Calculated properties

1. tetragonal YMgSn in P4/nmm, tetragonal: GGA-PBE volume 26 Å³ per atom
2. trigonal LiCrF$_{4}$ in P3, trigonal: r²SCAN+U (remark: the magnetic order is undecided) highest magnetic moment on any atom 2.39 μB, magnetization 0.19 T, energetic preference for ferromagnetism over the lowest-lying alternative ordering -10 meV per magnetic atom
3. orthorhombic Li$_{2}$ZnO$_{2}$ in P222, orthorhombic: r2SCAN meta-GGA calculated band gap 3.1 eV
4. tetragonal Li$_{2}$BaSnS$_{4}$ in I$\bar{4}$2m, tetragonal: r2SCAN meta-GGA calculated direct band gap 2.93 eV; vs expt.: band gap 3.07 eV (powder)
5. tetragonal Pt$_{8}$In$_{2}$Si in P4/mmm, tetragonal: r2SCAN meta-GGA volume 16 Å³ per atom
6. GaVO3 in R-3: r²SCAN+rVV10 highest magnetic moment on any atom 1.46 μB, magnetization 0.00 T, energetic preference for ferromagnetism over the lowest-lying alternative ordering -18 meV per magnetic atom
7. trigonal MgAl$_{2}$Te$_{2}$Br$_{2}$ in P3m1, trigonal: r²SCAN+rVV10 calculated band gap 1.9 eV
8. Cs18Cu5O6Te6 in P1: r2SCAN meta-GGA density ρ 4.31 g cm⁻³, E$_{compound}$ − E$_{competing}$ phases 46 meV atom⁻¹, cohesive energy 2.92 eV per atom
9. trigonal CoNiAlSi$_{2}$ in P3m1, trigonal: r2SCAN meta-GGA formation enthalpy -0.5 eV per atom
10. monoclinic K$_{2}$Ni(CO$_{3}$)$_{2}$ in C2/m, monoclinic: r2SCAN meta-GGA volume 12 Å³ per atom
11. K2Cu4S3 in P63/mcm: r²SCAN+rVV10 density ρ 3.65 g cm⁻³, E$_{compound}$ − E$_{competing}$ phases 161 meV atom⁻¹, cohesive energy 3.60 eV per atom
12. LiClO4 in Pnma: r²SCAN0 volume 12 Å³ per atom; vs expt.: volume 12.05 Å³/atom (diffraction)
13. rhombohedral P$_{4}$O$_{9}$ in R3, rhombohedral: GGA-PBE volume 19 Å³ per atom
14. double perovskite NiMnIn$_{2}$O$_{6}$: r²SCAN+U density ρ 7.00 g cm⁻³, E$_{compound}$ − E$_{competing}$ phases 43 meV atom⁻¹
15. triclinic LiAlSi$_{2}$O$_{6}$ in P1, triclinic: GGA-PBE magnetization M 0.0 μB per atom
16. MgHfPt2Sb2 in I-42d: r2SCAN meta-GGA density ρ 10.91 g cm⁻³, cohesive energy 5.05 eV per atom, DOS at E$_{F}$ 0.002 per eV per atom
17. K2ThCl6 in I4/mmm: r2SCAN meta-GGA density ρ 2.82 g cm⁻³, E$_{compound}$ − E$_{competing}$ phases -6 meV atom⁻¹, cohesive energy 4.14 eV per atom
18. monoclinic Ba$_{2}$La$_{2}$S$_{5}$ in C2/m, monoclinic: GGA-PBE density ρ 3.97 g cm⁻³, E$_{compound}$ − E$_{competing}$ phases 37 meV atom⁻¹, cohesive energy 5.21 eV per atom
19. orthorhombic BaCu$_{5}$Sb$_{3}$ in Cmcm, orthorhombic: r2SCAN meta-GGA density ρ 7.46 g cm⁻³, E$_{compound}$ − E$_{competing}$ phases 48 meV atom⁻¹, cohesive energy 3.50 eV per atom, DOS at E$_{F}$ 0.34 per eV per atom
20. cubic La$_{2}$CoMnO$_{6}$: GGA-PBE highest magnetic moment on any atom 2.67 μB, magnetization 0.41 T, absolute value of the spin polarization at E$_{F}$ 11 %, energetic preference for ferromagnetism over the lowest-lying alternative ordering 313 meV per magnetic atom; vs expt.: La2CoMnO6 (P21/c): saturation moment per atom 0.568 μB (powder, 5 K, vibrating-sample magnetometry at 5 T)
21. orthorhombic ScNiPb in Pnma, orthorhombic: r2SCAN meta-GGA formation enthalpy -0.4 eV per atom
22. EuIrSn2 in Cmcm: r²SCAN+U, with Eu²⁺ and U = 5 eV energy gap E$_{g}$ including the 4f states at the r2SCAN+U level 0.00 eV
23. monoclinic Cs$_{2}$SiTe$_{3}$ in C2/m, monoclinic: r²SCAN+rVV10 volume 44 Å³ per atom
24. MnPtO4 in I41md: r2SCAN meta-GGA formation enthalpy -1.3 eV per atom